formula  space group  system  experiment  method  remark  result
YSeF  Pnma  -  volume = 21.28 Å³/atom (diffraction)  PET-MAD-S 1.6 (machine-learned potential)  -  V/N 22 Å³/atom
A15 Ti$_3$Pt  -  at 3 GPa  Ti3Pt (A15, Pm-3n) at ambient pressure: a = 5.032 Å  DFT (r2SCAN)  -  a-axis lattice constant 4.994 angstrom; volumetric mass density 9.033 g/cc; average nearest-neighbor distance ⟨d$_{NN}$⟩ 2.571 angstrom; shortest Ti–X distance (X in the first shell) 2.497 angstrom; longest Ti–X distance (X = first-shell neighbor) 3.058 angstrom; volume strain ε$_V$ -1.695 %
Zr2Zn2Al3In  Fmmm  -  -  r2SCAN+SOC  doubtful: it includes the strain energy of another functional's geometry  mixing energy relative to ZrZnAl$_2$ and ZrZnIn$_2$ in the P4/mmm structure 25.05 meV/atom
K$_2$MgSiS$_4$  I$\bar{4}$2m, no. 121  -  -  HSE06+BSE  -  binding energy of the lowest zero-momentum exciton 0.529 eV; n$_{BSE}$(589 nm) 2.222
Hg$_2$CdSTe$_2$  Cm, no. 8  cell parameters taken from Hg$_2$ZnSTe$_2$  -  DFT (r2SCAN)  doubtful: the gap is so narrow that the bands may be crossed or inverted  calculated minimum direct band gap 0.076 eV
Cs2La2SSe3  P3m1  +1.5% biaxial strain in the (0001) plane  -  DFT (PBEsol)  -  calculated band gap E$_g$ 2.2 eV
Lu$_2$Zr$_2$Ag  I4/mmm, no. 139  -  -  SevenNet-0 (machine-learned potential)  doubtful: it relaxed to a cell whose proportions differ from the given one's by over 8%  shear modulus (VRH average) 9.73 GPa; isotropic Young's modulus in the Voigt–Reuss–Hill (VRH) scheme 27.67 GPa; elastic stiffness coefficient c$_{11}$ 90.78 GPa; elastic stiffness coefficient c$_{12}$ 57.53 GPa; elastic stiffness coefficient c$_{13}$ 60.46 GPa; elastic stiffness coefficient c$_{33}$ 55.22 GPa
Ba2Y2Li3Ag  I4mm  -  -  WC  -  average DOS within approximately ±0.4 eV of the Fermi level 1.111 states/eV per atom
HfZrZn  P6$_3$/mmc, no. 194  -  -  BEEF-vdW  -  average DOS within approximately ±0.2 eV of the Fermi level 1.354 states/eV per atom
Sc4RhIn  P4/mmm  on the lattice of Hf4RhIn  -  DFT (r2SCAN)  without LO-TO splitting  ω$_{max}$(Γ) 282 cm-1
Ga$_3$BP$_3$Sb  Amm2, no. 38  cell parameters taken from Al$_3$BP$_3$Sb  -  hybrid DFT (HSE06)  -  calculated minimum direct band gap 1.522 eV
Mg$_4$ZnCdSe$_6$  P1, no. 1  -  -  DFT (PBEsol)  -  volumetric mass density 4.016 g/cc; average nearest-neighbor distance ⟨d$_{NN}$⟩ 2.519 angstrom; a-axis lattice constant 7.234 angstrom; b-axis lattice constant 7.236 angstrom; lattice parameter c 7.244 angstrom; mean separation ⟨d⟩ between cadmium and its 4 closest neighbors 2.624 angstrom
NaRhSe$_2$  R$\bar{3}$m, no. 166  -  -  r2SCAN-L  -  harmonic mean of the directional hole effective masses 1.685 m_e
Cd$_2$SnSiP$_4$  I$\bar{4}$, no. 82  -1.2% (110) biaxial strain  -  DFT (PBEsol)  -  strain energy E$_s$ 2.783 meV/atom; average in-plane stress (σ$_{xx}$ + σ$_{yy}$)/2 (tensile > 0) -1.628 GPa
BaZn$_2$AlSn  I4mm, no. 107  -  -  DFT (PBEsol)  -  lowest ω$_{opt}$(Γ) (< 0 if imaginary) 41.57 cm-1; 300 K lattice-scattering resistivity in the basal plane 23.92 micro-ohm cm; c-axis ρ$_e$-ph at room temperature 28.03 micro-ohm cm; λ 0.469; electronic mean free path at room temperature 7.737 nm
Si$_3$C$_2$  Cm, no. 8  -0.8% (001) biaxial strain  -  DFT (r2SCAN)  -  V/N 12 Å³/atom
wurtzite GaN  P63mc  +3% biaxial strain in the (11-20) plane  -  PET-MAD-S 1.6 (machine-learned potential)  -  strain energy E$_s$ 24.38 meV/atom; average in-plane stress (σ$_{xx}$ + σ$_{yy}$)/2 (tensile > 0) 11.11 GPa
Mo$_8$Si$_3$Ge  P422, no. 89  -  -  r2SCAN-L  -  average DOS within approximately ±0.4 eV of the Fermi level 0.777 states/eV per atom; mixing energy relative to Mo$_2$Si and Mo$_2$Ge in the I4/mcm structure 6.781 meV/atom
MgB$_2$SeS$_3$  Cm, no. 8  +2.25% (100) biaxial strain, out-of-plane dimension fixed  -  mBJ  -  calculated minimum direct band gap 3.261 eV
Ru2RhCo  P2/m  -  -  DFT (r2SCAN)  -  Fermi velocity averaged over the Fermi surface 4.630 10⁵ m/s; Drude ħω_p (rms average over x, y and z) 8.336 eV; mean ρ$_0$ × λ over crystal directions 4.291 10⁻¹⁶ Ω m²
Al2BAs3  P3m1  -  -  B3PW91  -  calculated minimum direct band gap 1.630 eV
BaYZn$_2$Ge$_2$  P$\bar{3}$m1, no. 164  -  -  MACE-MPA-0 (machine-learned potential)  -  formation energy per atom -0.6 eV atom⁻¹
Fr$_2$TlGaCl$_6$  Fm$\bar{3}$m, no. 225  -  -  PBEsol+SOC  -  V/N 31 Å³/atom
PtPdIn  C2/m, no. 12  -  -  DFT (PBEsol)  -  room-temperature resistivity 8 micro-ohm cm
TiTa$_2$Si$_6$  C222, no. 21  -  -  BEEF-vdW  -  formation energy per atom -0.5 eV atom⁻¹
MgZn$_2$O$_3$  I4/mmm, no. 139  at 4.5 GPa  MgZn2O3 (alloy, P63mc): band gap = 3.99 eV (film, optical transmission)  evGW@r2SCAN  doubtful: differences from other cells or methods may come from unequal k-meshes, smearings or other settings  calculated band gap E$_g$ 4.7 eV
Na$_2$La$_4$Ta$_2$S$_{11}$O  P1, no. 1  -  -  DFT (r2SCAN)  without LO-TO splitting  ω$_{max}$(Γ) 663 cm-1
CaCuAl  P$\bar{6}$m2, no. 187  -  -  DFT (PBEsol)  -  lowest ω$_{opt}$(Γ) (< 0 if imaginary) 141.5 cm-1
ScInSSe  R3m, no. 160  -  -  DFT (PBEsol)  -  V/N 23 Å³/atom
Ba2IrZnO6  Fm-3m  -  -  DFT (PBEsol)  not the ground state  magnetic moment per atom 0.3 Bohr magnetons per atom
CaGeF$_6$  Fm$\bar{3}$m, no. 225  at 4 GPa  -  SG4  -  lowest ω$_{opt}$(Γ) (< 0 if imaginary) -74.43 cm-1; ⟨ε$_∞$⟩ 1.917; directionally averaged long-wavelength refractive index 1.385; refractive index difference n$_e$ − n$_o$ 0.000
IrAg$_7$  Fm$\bar{3}$m, no. 225  +1.5% (001) biaxial strain  -  hybrid DFT (HSE06)  without LO-TO splitting  ω$_{max}$(Γ) 176 cm-1